## rhombohedral AgBiSe2 in R-3m, +3% uniaxial strain along [0001]
PBE results
V/N: 25.5 Å³/atom
expt.: unstrained AgBiSe2 (R-3m): volume = 24.77 Å³/atom (diffraction)

## CeRhAg2In3 in P-4m2
PBEsol results
formation energy: -0.18 eV per atom

## O6 Pb2 Sn1 Ti1 in #38
SevenNet-l3i5 (machine-learned potential) results
formation energy: -1.84 eV per atom

## zirconia (ZrO2) in #137
GLLB-SC results
calculated energy gap: 7.20 eV
expt.: band gap = 5.8 eV (tetragonal)

## Ba1 Hf1 Mg1 O6 Ti1 in #216
MACE-MPA-0+D3(BJ) (machine-learned potential) results
V/N: 12.9 Å³/atom

## CoPd3Si8 in Pmmm
MACE-MPA-0 (machine-learned potential) results
remark: without LO-TO splitting
highest optical phonon frequency at Γ: 333 cm⁻¹

## Al1 B7 N8 in #42
PET-OMAD-S+D3(BJ) (machine-learned potential) results
V/N: 9.2 Å³/atom

## Ge2 In2 S1 Te4 in #160, cell parameters taken from Ge2Bi2STe4
rev-vdW-DF2 results
average DOS within approximately ±0.2 eV of the Fermi level: 0.320 states/eV per atom